Calculated properties

GGA-PBEsol run on ScCu2InO4 [P-3m1] finished: atomic volume = 13.1 A^3/atom
GGA-PBEsol run on Lu-Ag-Tl compound Lu2AgTl [Fm-3m], at 6 gigapascals finished: atomic volume = 21.6 A^3/atom
GGA-PBEsol run on W2Ta2Ge3Si5 [Pm], uniaxial strain ∥ [001]: +1.2% finished: atomic volume = 14.6 A^3/atom
optB88-vdW run on GeSiO4 [P-3m1] finished: atomic volume = 19.6 A^3/atom
GGA-PBE run on TiC [P63/mmc] finished: atomic volume = 12.1 A^3/atom [lab value: TiC (Fm-3m): volume = 10.13 Å³/atom (diffraction)]
PET-OMat-S (machine-learned potential) run on lanthanum nickel oxide La2NiO4 [Fmmm], ε_biax = +2.4% in the (110) plane finished: atomic volume = 14.0 A^3/atom [lab value: unstrained La2NiO4 (Cmce): volume = 13.47 Å³/atom (diffraction)]
PET-MAD-S 1.6 (machine-learned potential) run on SrPSe3 [P21/c], ε_biax = -0.75% in the (001) plane finished: atomic volume = 27.1 A^3/atom [lab value: unstrained SrPSe3 (P21/c): volume = 26.68 Å³/atom (diffraction)]
SevenNet-0 (machine-learned potential) run on GeSi2 [Cm], at 2 gigapascals finished: atomic volume = 21.0 A^3/atom
LDA run on manganese iron gallium arsenide MnFeGaAs [P21], ε_biax = +0.75% in the (010) plane finished: atomic volume = 12.4 A^3/atom
WC run on Nb [Im-3m] finished: atomic volume = 17.5 A^3/atom [lab value: volume = 18.07 Å³/atom (diffraction)]
GGA-PBEsol run on GaZnPS [R3m] finished: atomic volume = 19.7 A^3/atom
r²SCAN run on tin lead sulfide SnPb3S4 [Cmmm], at 2 gigapascals finished: atomic volume = 25.1 A^3/atom